{"formula": "WMoSi4", "sg": "C2/m", "xc": "MACE-MPA-0 (machine-learned potential)", "mean atomic volume [Å3/atom]": 13.5}
{"formula": "LiBeP (lithium beryllium phosphide)", "sg": "P4/nmm", "case": "(100) surface plane, thickness t = 5.4 Å", "xc": "HSE06@PBE", "theoretical minimum vertical band gap [eV]": 1.597}
{"formula": "In4PSb3", "sg": "Pmm2", "case": "neutral vacant In site (next to 4 Sb), 32-atom cell, μ_i = μ_i(pure element)", "xc": "GGA-PBEsol", "remark": "doubtful", "formation enthalpy [eV]": 1.80}
{"formula": "low kalsilite (KAlSiO4)", "case": "neutral native Al interstitial, 42-atom cell, μ_i = μ_i(pure element)", "xc": "PET-OMat-S (machine-learned potential)", "formation enthalpy [eV]": 2.82}
{"formula": "intermetallic MoRu", "sg": "P-6m2", "xc": "LDA (VWN)", "mean density of states in a window of roughly ±0.2 eV centred on E_F [states/eV per atom]": 0.895, "Fermi-surface average of v_F [10⁵ m/s]": 5.135}
{"formula": "intermetallic Zr2GaBi", "sg": "Amm2", "xc": "PET-OMAD-S (machine-learned potential)", "enthalpy of formation [eV/atom]": -0.42}
{"formula": "NbW3Te8 (niobium tungsten telluride)", "sg": "Pm", "case": "neutral vacant Te site (site 3 of 8), 24-site supercell", "xc": "r²SCAN+D3(BJ)", "mean density of states in a window of roughly ±0.4 eV centred on E_F [states/eV per atom]": 0.377}
{"formula": "L10 CoPt", "sg": "P4/mmm", "measured": "volume 13.34 Å³/atom (diffraction)", "xc": "MACE-MPA-0 (machine-learned potential)", "mean atomic volume [Å3/atom]": 13.5}
{"formula": "Si9C8N", "sg": "R3m", "case": "dopants on mutually distant sites", "xc": "PET-MAD-S 1.6 (machine-learned potential)", "binding energy E_b of the defect pair (negative for attraction) [eV]": 0.737}
{"formula": "CuAu-type NiPt (110) surface", "case": "thickness t = 7.6 Å", "xc": "WC", "remark": "doubtful: it includes the strain energy of another functional's geometry", "γ_surf [J/m^2]": 2.56}
{"formula": "tantalum diselenide", "sg": "P6_3/mmc", "measured": "a = 3.43, c = 12.71 Å (2H)", "xc": "PBE+D3(BJ)", "length of lattice vector a [Å]": 3.425, "unit-cell edge length c [Å]": 12.70}
{"formula": "Au5Sb", "sg": "R32", "case": "Si substituting for Sb, 1 in 4", "xc": "PBE+D3(BJ)", "remark": "doubtful", "mean density of states in a window of roughly ±0.4 eV centred on E_F [states/eV per atom]": 0.287}
{"formula": "B2 CoFe", "sg": "Pm-3m", "case": "(110) surface, 6.0 Å film", "xc": "PET-OMat-S (machine-learned potential)", "γ_surf [J/m^2]": 2.35}
{"formula": "YAl3N4 (yttrium aluminum nitride)", "sg": "Cmmm", "xc": "GGA-PBE", "arithmetic mean of the Voigt and Reuss shear moduli [GPa]": 136.2, "Hill-averaged Young's modulus [GPa]": 335.7, "ν (Hill average)": 0.232, "v_L (polycrystal) [km s⁻¹]": 9.194, "isotropic aggregate V_S [km s⁻¹]": 5.430, "elastic Debye temperature θ_D [K]": 827.3}
{"formula": "CdZnSe2 (cadmium zinc selenide)", "sg": "P3m1", "case": "(11-20) surface plane, thickness t = 8.1 Å", "measured": "bulk CdZnSe2 (alloy, F-43m): band gap 2.1 eV (experimental value quoted from Adachi's 2009 compilation)", "xc": "HSE06@PBE", "theoretical E_g [eV]": 2.76}
{"formula": "Ga2AlSbAs2", "sg": "Cm", "xc": "rVV10", "theoretical E_g [eV]": 0.16}
{"formula": "Ge2Si3 (001) surface", "sg": "C2/m", "case": "5.3 Å layer with hydrogen surface passivation", "xc": "GGA-PBEsol", "surface energy referenced to the bulk and molecular H2 [J/m^2]": 0.391}
{"formula": "ScInSi2O7", "sg": "C2", "xc": "vdW-DF", "remark": "doubtful: it includes the strain energy of another functional's geometry", "enthalpy of formation [eV/atom]": -2.74}
{"formula": "rock-salt yttrium mononitride", "measured": "smallest direct gap 1.45 eV (powder, optical absorption edge)", "xc": "LDA", "remark": "doubtful: the gap is so narrow that the bands may be crossed or inverted", "theoretical minimum vertical band gap [eV]": 0.516}
{"formula": "Hf2TiN3 (hafnium titanium nitride)", "sg": "I4/mmm", "case": "(110) surface plane, thickness t = 6.7 Å", "xc": "GGA-PBE", "mean density of states in a window of roughly ±0.2 eV centred on E_F [states/eV per atom]": 0.384}
{"formula": "CdAlGaS4", "sg": "I-4", "xc": "PBEsol+D3(BJ)", "remark": "doubtful: it includes the strain energy of another functional's geometry", "energy of mixing ΔE_mix (reference states: CdGa2S4 and CdAl2S4, both in space group I-4) [meV/atom]": 0.037}
{"formula": "orthorhombic PdSe2", "sg": "Pbca", "case": "neutral Se vacancy, 24-atom cell", "xc": "optB88-vdW", "mean density of states in a window of roughly ±0.4 eV centred on E_F [states/eV per atom]": 0.622}
{"formula": "HfSnS4 (hafnium tin sulfide)", "sg": "C2/m", "case": "two-dimensional crystal, 2-layer slab", "xc": "PBE+D3(BJ)", "cleavage energy E_cl [J/m^2]": 0.36}
{"formula": "indium (0001) surface", "sg": "P6_3/mmc", "case": "thickness t = 8.3 Å", "measured": "In (I4/mmm): mean surface energy 0.63 J/m² (generally measured just below melting point)", "xc": "GGA-PBE", "γ_surf [J/m^2]": 0.30}
{"formula": "YNi2Si2 (yttrium nickel silicide)", "sg": "I4/mmm", "case": "(100) surface plane, thickness t = 6.0 Å", "xc": "PW91", "remark": "doubtful: it includes the strain energy of another functional's geometry", "γ_surf [J/m^2]": 1.77}
{"formula": "Ga3AsP2O12", "sg": "C2", "xc": "r²SCAN", "density [g cm⁻³]": 3.777, "avg. NN distance r_NN [Å]": 1.623, "length of lattice vector a [Å]": 8.628, "b-axis length [Å]": 4.896, "unit-cell edge length c [Å]": 11.20, "interaxial angle β in the conventional cell [°]": 90.11}
{"formula": "La3YZr4O14 (lanthanum yttrium zirconium oxide)", "sg": "R-3m", "xc": "r²SCAN", "mean atomic volume [Å3/atom]": 14.1}
{"formula": "In2GaAs2Sb (010) surface", "sg": "Imm2", "case": "thickness t = 13.1 Å", "xc": "HSE06", "ionization potential [eV]": 4.94}
{"formula": "InGaN2 (indium gallium nitride)", "sg": "Cm", "measured": "In0.5Ga0.5N (alloy, wurtzite, P63mc): band gap 1.75 eV (film, 295 K, optical absorption)", "xc": "HSE06@PBE", "theoretical minimum vertical band gap [eV]": 1.517}
{"formula": "tin(IV) sulfide", "sg": "Fd-3m", "measured": "SnS2 (hexagonal, P-3m1): band gap 2.3 eV", "xc": "GLLB-SC", "theoretical E_g [eV]": 2.42}
{"formula": "SnCdTe2 (tin cadmium telluride)", "sg": "R-3m", "case": "(11-20) surface plane, thickness t = 8.7 Å", "xc": "GGA-PBEsol", "ionization potential [eV]": 4.45}
{"formula": "Nb4Ag3Al6Si3 (niobium silver aluminum silicide)", "sg": "Pmm2", "xc": "GGA-PBEsol", "enthalpy of formation [eV/atom]": -0.26}